With r2SCAN, we obtain for BiInO₃ in R3̄, no. 148 (P = 2 GPa) an atomic volume of 14 A^3/atom. As measured, BiInO3 (Pna21) at ambient pressure has a volume of 13.99 Å³/atom (diffraction).
With PBEsol, we obtain for Al₄CuAg₂Ir in P3m1, no. 156 (uniaxially strained by -1.6% along [112̄0]) an atomic volume of 15 A^3/atom.
With AM05+SOC, we obtain for TiS in P63/mmc an atomic volume of 14 A^3/atom. Experiment gives TiS (P63/mmc) a volume of 15.18 Å³/atom (diffraction).
Calculations on MgS in P4₂/mnm, no. 136 with PBEsol yield an atomic volume of 24 A^3/atom. When MgS (Fm-3m) is measured, the volume is 17.61 Å³/atom (diffraction).
Calculations on MoRb₂OBr₅ in I4mm, no. 107 with mBEEF yield an atomic volume of 33 A^3/atom.
With r2SCAN, we obtain for Cd2Zn3S3Se2 in Imm2 (+2% biaxial strain in the (010) plane) an atomic volume of 24 A^3/atom.
Calculations on anti-La2O3-type Mg₃N₂ with LC-ωPBE yield an atomic volume of 11 A^3/atom.
Calculations on WO3 in Pbcm (-0.75% uniaxial strain along [100]) with HSE06 yield an atomic volume of 14 A^3/atom. In the lab, unstrained WO3 (P21/c) shows a volume of 13.22 Å³/atom (diffraction).